Crystal, Symmetry, experiment, Functional, Remark, Result
antifluorite Rb2O, -, "formation enthalpy -330 kJ/mol, or -1.14 eV/atom (antifluorite, 298 K)", r2SCAN+rVV10, -, formation energy per atom -1.12 eV atom⁻¹
zircon-type ZrSiO4, -, "C33 490 GPa (ultrasonic pulse superposition and phase comparison), C44 113.6 GPa (ultrasonic pulse superposition and phase comparison), C66 48.2 GPa (zircon)", optB88-vdW, -, elastic stiffness coefficient c33 449 GPa; elastic stiffness coefficient c44 104 GPa; elastic stiffness coefficient c66 46.3 GPa
mullite-type Bi2Ga4O9, -, -, B3LYP, -, elastic stiffness coefficient c33 210 GPa; elastic stiffness coefficient c44 64.6 GPa; elastic stiffness coefficient c66 73.9 GPa
rock salt BaTe, -, volume 42.62 Å³/atom (diffraction), revPBE, -, atomic volume 45.5 Å³ per atom
orpiment (As2S3), -, "formation enthalpy -88.7 kJ/mol (orpiment, single crystal, 298 K)", OFR2, -, formation energy per atom -0.15 eV atom⁻¹
bytízite (Cu3SbSe3), -, "formation enthalpy -164 kJ/mol (298 K, EMF)", DFT-LDA, -, formation energy per atom -0.11 eV atom⁻¹
B11 TiAu, P4/nmm, -, GGA-PBE, -, formation energy per atom -0.44 eV atom⁻¹
hexagonal WC, -, bulk modulus 439 GPa (hexagonal), optB86b-vdW, -, bulk modulus B0 396 GPa
rock salt CsF, -, "bulk modulus 23.5 GPa (NaCl structure, 298 K, adiabatic)", optB86b-vdW, -, bulk modulus B0 27 GPa
SrTa2O6, Pnma, "band gap 4.4 eV (powder, diffuse-reflection absorption spectroscopy)", r2SCANh, -, theoretical energy band gap 4.68 eV
RuO2, P42/mnm, "highest zone-centre phonon 716 cm⁻¹ (rutile, single crystal, B2g, highest of Raman-active modes only, Raman scattering)", DFT-LDA, without LO-TO splitting, highest phonon wavenumber at q = 0 (without LO–TO splitting) 740 cm^-1
CeCo3B2, P6/mmm, -, optB88-vdW, -, formation energy per atom -0.48 eV atom⁻¹